DFT results

1. CoNi2Cu4 in #44, [010] axis strained uniaxially by +2.25%: GGA-PBE volume 11.6 Å³/atom
2. TiNbAl4 in #38: r²SCAN volume 15.8 Å³/atom
3. Nb in #229: GGA-PBE volume 18.1 Å³/atom [lab value: volume = 18.07 Å³/atom (diffraction)]
4. NbSiAs in P4/nmm: r²SCAN volume 16.2 Å³/atom [lab value: volume = 16.04 Å³/atom (diffraction)]
5. WSTe in #160: rVV10 volume 22.2 Å³/atom
6. MoSi2-type Au2Al: GGA-PBEsol volume 16.1 Å³/atom
7. AgO in #131: GGA-PBE volume 15.1 Å³/atom [lab value: AgO (C2/c): volume = 13.31 Å³/atom (diffraction)]
8. Ga2AlSbAs2 in #6: MACE-MPA-0 (machine-learned potential) volume 25.5 Å³/atom
9. 15R-ZnS, (0001) biaxial strain, ε = -2%: Stillinger-Weber (force field) volume 19.4 Å³/atom [lab value: unstrained ZnS (15-layer polytype, R3m): volume = 19.85 Å³/atom (diffraction)]
10. rocksalt NbC, (001) biaxial strain, ε = +1.6%: optB88-vdW volume 11.7 Å³/atom [lab value: unstrained NbC (Fm-3m): volume = 11.16 Å³/atom (diffraction)]
11. Ga2SeS in #187: PBE+D3(BJ) volume 23.0 Å³/atom
12. InGa2P3 in Imm2, at 1 GPa: GGA-PBEsol volume 21.5 Å³/atom
13. HfWN2 in #12: rev-vdW-DF2 volume 10.9 Å³/atom
14. Cd4ZnTe5 in #44: CHGNet 0.3.0+D3(BJ) (machine-learned potential) volume 33.2 Å³/atom
15. Mg6ZnO7 in #166, (0001) biaxial strain, ε = +2.4%: GGA-PBE volume 10.0 Å³/atom
16. CaSO4 in #31: GGA-PBEsol volume 12.8 Å³/atom [lab value: CaSO4 (Cmcm): volume = 12.71 Å³/atom (diffraction)]
17. In5AsSb4 in #160: GGA-PBEsol volume 33.3 Å³/atom
18. WO3 in Pbca: PET-OMat-S (machine-learned potential) (remark: doubtful) volume 14.3 Å³/atom [lab value: WO3 (P21/c): volume = 13.22 Å³/atom (diffraction)]
19. AlSb in #63: GGA-PBEsol volume 22.9 Å³/atom [lab value: AlSb (F-43m): volume = 28.86 Å³/atom (diffraction)]
20. Ti3Nb2N5 in R-3m: MACE-MPA-0 (machine-learned potential) volume 10.1 Å³/atom
21. GeSiCSn in #31, [100] axis strained uniaxially by -1.5%: GGA-PBEsol volume 16.6 Å³/atom
22. LaMnTeO6 in #9: PBE+U volume 13.9 Å³/atom
23. wurtzite-derived MgGeN2, (001) biaxial strain, ε = -1%: PBE+D3(BJ) volume 11.9 Å³/atom
24. TiMo3S4Se4 in #25, (010) biaxial strain, ε = +3%: r2SCAN+rVV10 volume 20.5 Å³/atom
25. Li8PbO6 in #148: PBE+U volume 9.8 Å³/atom [lab value: volume = 9.24 Å³/atom (diffraction)]
26. SnSiO4 in Pc, +2% uniaxial strain along [010]: PET-MAD-S 1.6 (machine-learned potential) volume 17.6 Å³/atom
27. Ir2CoPtAl4 in #65: r²SCAN volume 13.2 Å³/atom
28. cubic BaCl2: TPSS volume 33.1 Å³/atom [lab value: volume = 32.95 Å³/atom (diffraction)]
29. TaTeF2 in #123: WC volume 21.8 Å³/atom
30. La2HgPbSi2 in #44, [100] axis strained uniaxially by -0.75%: GGA-PBEsol volume 25.2 Å³/atom
31. BaCd2PAs in #99: GGA-PBE volume 30.5 Å³/atom
32. Cd3ZnS2Se2 in Pm, +1.2% biaxial strain in the (001) plane: SevenNet-0 (machine-learned potential) volume 26.8 Å³/atom